formula & symmetry & case & theory & remark & result & experimental value \\
\hline
Pd$_5$MnSi & P4/mmm & - & r²SCAN+rVV10 & - & average vacancy-set energy 1.60 eV & - \\
Pd$_5$SbSe & P4/mmm & - & r²SCAN & - & E$_{form}$ -0.3 eV atom⁻¹ & - \\
Sr2NiUO6 & P21/c & (010) surface & r²SCAN+U+rVV10 & about 1.9 eV less on a face of like energy & electron affinity χ from a semilocal functional 4.31 eV; E$_{vac}$ − E$_{VBM}$ (semilocal DFT) 5.97 eV & - \\
SnCa$_{17}$Ba$_9$O$_{27}$ & P3m1 & - & r²SCAN0 & - & D$_{calc}$ 4.74 g/cm³; energy relative to competing phases 129 meV/atom & - \\
ZnPd$_7$Sm$_8$Sb$_{16}$ & I-4m2 & - & r²SCAN & - & D$_{calc}$ 8.50 g/cm³; energy relative to competing phases 38 meV/atom; DOS at E$_F$ 0.55 per eV per atom & - \\
CeRh3 & Pm-3m & - & r²SCAN & - & atomic volume 16 Å³/atom & volume = 16.28 Å³/atom (diffraction) \\
MoIr3 & P63/mmc & (0001) surface & r²SCAN & - & workfunction 5.4 eV & - \\
Cd$_5$HgO$_6$ & C2/m & - & r²SCAN & - & D$_{calc}$ 8.97 g/cm³; energy relative to competing phases 39 meV/atom; E$_{coh}$ 2.99 eV atom⁻¹ & - \\
SnGe$_4$O$_9$ & C2 & - & G0W0 from r²SCAN, before the exciton & - & calculated G0W0 band gap without excitonic effects 5.72 eV & - \\
FeNbB & P-62m & - & r²SCAN & - & bulk modulus K 238 GPa & - \\
LiCsSe & P4/nmm & - & HSE06 & - & calculated smallest direct band-gap energy E$_g$,dir 3.37 eV & - \\
HfAsSe & Immm & - & HSE06 & - & Heyd–Scuseria–Ernzerhof (HSE06) bulk modulus B 104 GPa; shear modulus (HSE06) 75 GPa; HSE06 Young's modulus 181 GPa & - \\
Cu2Ga2TeSe3 & C2 & - & r²SCAN+rVV10 & - & atomic volume 23 Å³/atom & - \\
Au$_3$Sm$_3$Sb$_4$ & I-43d & (110) surface plane & r²SCAN & 4f levels left out & VBM depth below vacuum 4.7 eV & - \\
CaHo2O4 & Fd-3m & - & HSE06 & - & D$_{calc}$ 6.63 g/cm³; energy relative to competing phases 42 meV/atom & - \\
monoclinic Nb$_6$C$_5$ & - & (131) surface plane & BEEF-vdW, on RPBE's structures & - & E$_{ads}$(H) from BEEF-vdW -0.50 eV; ΔE_OH* (BEEF-vdW) -0.87 eV; ΔΔE_ads(H − OH) from DFT with BEEF-vdW 0.37 eV & - \\
O3-sodium chromite & - & - & r²SCAN+rVV10 & - & maximum on-site magnetic moment 2.41 μB; spontaneous magnetization 0.00 T; lowest energy among non-FM spin configurations, referenced to FM -35 meV per magnetic atom & - \\
ZrSrN$_2$ & R-3m & neutral point defect V$_{N}$ & r²SCAN with the RPA's correction & - & nitrogen vacancy energy E$_{vac}$ with the random-phase approximation (RPA) correction 2.26 eV & - \\
Pd$_4$Se & P-42$_1$c & (211) surface plane & r²SCAN & - & E$_{surf}$ 1.2 J m⁻² & - \\
Hf$_6$GaN$_3$ & P2$_1$/m & (30-1) surface plane & LDA & - & workfunction 4.2 eV & - \\
Co$_3$Mn$_5$ & Cmmm & - & r²SCAN & - & atomic volume 12 Å³/atom & - \\
CoCaO$_2$ & Cmcm & (010) surface plane & r²SCAN & - & E$_{surf}$ 1.0 J m⁻² & - \\
Ga(CH$_2$N$_2$)(CH$_4$N$_2$)(CH$_5$PO$_3$N$_2$)$_2$(PO$_3$)(OH)$_2$·H$_2$O & P1 & - & HSE06+D3 & - & calculated band gap 6.0 eV & - \\
BiCdNa & Pnma & - & r²SCAN+rVV10 & - & atomic volume 28 Å³/atom & - \\